{"formula": "Ni3CuAl2", "sg": "P-6m2", "xc": "r²SCAN", "heat of formation [eV per atom]": -0.39}
{"formula": "LiInF₂", "sg": "P4/mmm, No. 123", "xc": "GGA-PBE", "theoretical lowest direct band-gap energy E_dir [eV]": 0.776}
{"formula": "Ca₅Fe₂Sb₆", "sg": "Pbam, No. 55", "xc": "GGA-PBE", "net spin moment [μ_B/atom]": 0.51}
{"formula": "As₂Si₃O₉", "sg": "P6₃/m, No. 176", "xc": "HSE06@PBE", "theoretical lowest direct band-gap energy E_dir [eV]": 6.551}
{"formula": "SrGa₂H₂", "sg": "P-3m1, No. 164", "xc": "PET-OMat-S (machine-learned potential)", "heat of formation [eV per atom]": -0.41}
{"formula": "ZrPtS₄", "sg": "P2/m, No. 10", "xc": "PBE+D3(BJ)", "directionally averaged hole effective mass (harmonic mean) [m0]": 0.517}
{"formula": "AlAs", "sg": "Fm-3m", "case": "on the lattice of AlP", "xc": "r²SCAN", "electronic density of states near the Fermi level (within about 0.2 eV) [states/eV per atom]": 0.286, "mean magnitude of the group velocity on the Fermi surface [10⁵ m/s]": 7.580}
{"formula": "PbSiPSb", "sg": "R3m, No. 160", "case": "fixed PbSiAsSb cell", "xc": "rev-vdW-DF2", "average nearest-neighbor distance [angstrom]": 2.464, "avg. 1NN shell distance (P site) [angstrom]": 2.228}
{"formula": "SnHfO4", "sg": "Cmmm", "xc": "MACE-MPA-0+D3(BJ) (machine-learned potential)", "heat of formation [eV per atom]": -2.83}
{"formula": "TiTa₂Si₆", "sg": "C222, No. 21", "xc": "GGA-PBE", "electronic density of states near the Fermi level (within about 0.2 eV) [states/eV per atom]": 0.243}
{"formula": "Pb₅C₃Ge₂", "sg": "P3m1, No. 156", "case": "under an applied pressure of 4.5 GPa", "xc": "LDA", "theoretical band gap Eg [eV]": 0.00}
{"formula": "GeSe", "case": "sheet", "xc": "PW91", "remark": "doubtful", "CBM effective mass [m0]": 0.20}
{"formula": "MoAl", "sg": "Cmmm, No. 65", "xc": "GGA-PBE", "electronic density of states near the Fermi level (within about 0.2 eV) [states/eV per atom]": 0.584, "mean magnitude of the group velocity on the Fermi surface [10⁵ m/s]": 6.074, "Voigt–Reuss–Hill shear modulus [GPa]": 78.09, "VRH Young's modulus [GPa]": 204.2, "Poisson's ratio (Voigt–Reuss–Hill average)": 0.308, "aggregate compressional wave velocity VP [km/s]": 6.500}
{"formula": "Co₂Ag₂Al₃", "sg": "Cm, No. 8", "case": "uniaxially strained by +2% along [001]", "xc": "PET-OMat-S (machine-learned potential)", "energy relative to the unstrained structure [meV per atom]": 1.647, "σ_uniaxial (tensile > 0) [GPa]": 1.754}
{"formula": "L10 FePd", "xc": "r²SCAN+rVV10", "remark": "doubtful: it includes the strain energy of another functional's geometry", "E − E(CuPt-type) [meV per atom]": -92.84}
{"formula": "Sc₂LuAlO₆", "sg": "R3, No. 146", "xc": "HSE06", "theoretical lowest direct band-gap energy E_dir [eV]": 6.368}
{"formula": "B2 RuAl", "sg": "Pm-3m", "case": "+0.75% biaxial strain in the (111) plane", "xc": "AM05", "volume [Å³/atom]": 13.3, "measured": "unstrained RuAl (Pm-3m): volume = 13.39 Å³/atom (diffraction)"}
{"formula": "Ca₃VSe₄", "sg": "Pm-3m, No. 221", "xc": "RPBE+U", "CBM effective mass [m0]": 1.06}
{"formula": "ordered Hf₀.₂₅Zr₀.₅Ti₀.₂₅Si", "sg": "Pm, No. 6", "xc": "GGA-PBE", "electronic density of states near the Fermi level (within about 0.4 eV) [states/eV per atom]": 0.353}
{"formula": "AcN", "sg": "P6₃mc, No. 186", "xc": "MACE-MPA-0 (machine-learned potential)", "elastic stiffness constant C44 [GPa]": 25.02, "Poisson's ratio (Voigt–Reuss–Hill average)": 0.394, "aggregate compressional wave velocity VP [km/s]": 3.038, "transverse acoustic velocity vT in polycrystalline form [km/s]": 1.270, "Debye temperature from elastic constants [K]": 146.2}
{"formula": "ordered Hf₀.₅Zr₀.₅Ge", "sg": "P4/mmm, No. 123", "xc": "GGA-PBE", "K0 [GPa]": 114}
{"formula": "TiSi5N8", "sg": "I-4", "xc": "GFN1-xTB (tight binding)", "remark": "doubtful", "directionally averaged hole effective mass (harmonic mean) [m0]": 2.777}
{"formula": "Sc2Ga2AlN5", "sg": "R3m", "xc": "MACE-MPA-0 (machine-learned potential)", "volume [Å³/atom]": 10.2}
{"formula": "BaTiO₃", "sg": "Pm-3m, No. 221", "case": "fixed SrTiO₃ cell", "xc": "GW (G0W0 from PBE)", "theoretical band gap Eg [eV]": 3.15, "measured": "unstrained BaTiO3 (Pm-3m): band gap = 3.41 eV (thermal gap from high-temperature equilibrium conductivity (above 600 C), conductivity minimum vs PO2)"}
{"formula": "ordered Ge₀.₃₇₅Si₀.₆₂₅", "sg": "Amm2, No. 38", "case": "+2% biaxial strain parallel to (100)", "xc": "r²SCAN", "theoretical band gap Eg [eV]": 0.43}
{"formula": "WTe₂", "case": "freestanding sheet, uniaxially strained by +3% along a shortest lattice vector", "xc": "WC", "directionally averaged hole effective mass (harmonic mean) [m0]": 0.402}
{"formula": "MgGeI₄", "case": "freestanding sheet", "xc": "GGA-PBEsol", "theoretical lowest direct band-gap energy E_dir [eV]": 2.578}
{"formula": "GaSbAs₂", "sg": "R3m, No. 160", "case": "fixed GaAlAs₂ cell", "xc": "MACE-MPA-0 (machine-learned potential)", "remark": "without LO-TO splitting", "highest-frequency Γ mode without LO–TO splitting [cm^-1]": 183}
{"formula": "HfNiGe₂", "sg": "Pmc2₁, No. 26", "xc": "RPBE", "electronic density of states near the Fermi level (within about 0.2 eV) [states/eV per atom]": 0.555}
{"formula": "Co₃NiCu₄", "sg": "C2, No. 5", "case": "(100) plane strained biaxially by +1%, remaining dimensions unchanged", "xc": "GGA-PBEsol", "theoretical band gap Eg [eV]": 0.00}
{"formula": "Ta3Mo2CrN6", "sg": "P3m1", "xc": "r²SCAN", "electronic density of states near the Fermi level (within about 0.4 eV) [states/eV per atom]": 0.419}
{"formula": "ordered W₀.₅Mo₀.₅Te₂", "sg": "P-6m2, No. 187", "xc": "GW (G0W0 from PBE)", "theoretical band gap Eg [eV]": 0.92}